optB88-vdW gives tetragonal Sr4Cu2N [I4/mmm] an electronic DOS in a window of about ±0.2 eV centered on the Fermi energy of 0.525 states/eV per atom.

r²SCAN gives cubic CoMo [Pm-3m] (remark: not the ground state) a magnetic moment per atom of 1.2 Bohr magnetons per atom.

GGA-PBEsol predicts that tetragonal MgCuO2 [P4/mmm] has a lowest q = 0 optical phonon frequency ν_opt (minus sign if imaginary) of -215.1 1/cm.

PET-OMat-S (machine-learned potential) predicts that tetragonal Ba4PbO5 [I4] ((001) plane strained biaxially by +3%) has an average volume per atom of 22 Å^3/atom.

r²SCAN predicts that TiZrGe2Si2 [F222] has an average volume per atom of 16 Å^3/atom.

PET-OMAD-S (machine-learned potential) predicts that rock-salt YAs [Fm-3m] has an arithmetic mean of the Voigt and Reuss shear moduli of 49.66 GPa, an E_VRH of 125.1 GPa, a second-order elastic constant C11 of 197.2 GPa, a second-order elastic constant C12 of 31.52 GPa, a second-order elastic constant C44 of 34.79 GPa and a maximum zone-centre phonon frequency ω_max of the modelled cell of 196.8 1/cm.

OFR2 predicts that monoclinic La2Fe2AlSiC [Cm] has an average volume per atom of 18 Å^3/atom.

SevenNet-0 (machine-learned potential) gives monoclinic K2Ag2ThS4 [C2/m] (+1.6% [100] uniaxial strain) (remark: without LO-TO splitting) a highest-frequency Γ mode without LO–TO splitting of 268 1/cm.

r²SCAN predicts that monoclinic Pt3Pd6Tl2Cd [C2/m] has an electronic DOS in a window of about ±0.4 eV centered on the Fermi energy of 0.746 states/eV per atom and a maximum zone-centre phonon frequency ω_max of the modelled cell of 184.8 1/cm.

r²SCAN50 predicts that MgGa2Se4 [P-42m] has a calculated band gap E_g of 4.8 eV. When MgGa2Se4 (defect chalcopyrite-like, tetragonal, I-4) is measured, the band gap is 2.96 eV (powder, 300 K, UV-Vis-NIR diffuse reflectance).

rVV10 gives monoclinic TiPt2Se5Te [Cm] (pressurized to 1.5 GPa) an electronic DOS in a window of about ±0.2 eV centered on the Fermi energy of 0.225 states/eV per atom.

HSE gives orthorhombic Zr4RhCu [Cmmm] an electronic DOS in a window of about ±0.2 eV centered on the Fermi energy of 0.438 states/eV per atom.

LAK gives orthorhombic PbSn3Se4 [Cmmm] a ΔE_f of -0.4 eV per atom.

GGA-PBEsol gives monoclinic Rb2AuAgTe2 [C2/m] an electron effective mass m* of 0.32 m_e.

r²SCAN gives K2AuF [R-3m] an electron effective mass m* of 0.49 m_e.

HSE predicts that CaVZnF6 [P312] (on the lattice of SrVZnF6) has a maximum atom-resolved spin moment of 2.481 Bohr magnetons.